Computed values

Compound; Space group; Case; Theory; Result; experimental value
monoclinic La2Mo3O12; C2/c; -; r2SCAN+U; "density 4.87 g/cm³; energy above competing phases -6 meV/atom"; density = 4.77 g/cm³ (given as specific gravity)
fergusonite LaNbO4; C2/c; -; a search for hops corrected in HSE06 (with a learned potential, which alone relaxed some or all structures); migration barrier for interstitial H along the easiest path, by HSE06 0.532 eV; -
Y2GeAs; Cmcm; -; r2SCAN; volume 23.9 Å³/atom; -
monoclinic BaSrCaWO6; Cm; -; r2SCAN; net magnetic moment 0.00 μB/atom; -
Fe3Ni2; I4/mmm; -; r2SCAN; volume 11.3 Å³/atom; -
triclinic Ag7NiSb8S8; P1; -; r2SCAN+rVV10; "shear modulus 10 GPa; Young's modulus 27 GPa"; -
Hf6PtAl2; P-62m; pH: 7; a Pourbaix diagram (r2SCAN, with tabulated energies of ions and oxides); "driving force to decompose in water at pH 7 and 1.23 V 8.94 eV per atom; share of its atoms other than O and H that dissolve or leave as gas at pH 7 and 1.23 V 0.00 %; volume of the solids with oxygen that it turns into at pH 7 and 1.23 V, over its own 1.8"; -
Ca2Ni9Ga; Cmmm; (100) surface; r2SCAN; work function 3.77 eV; -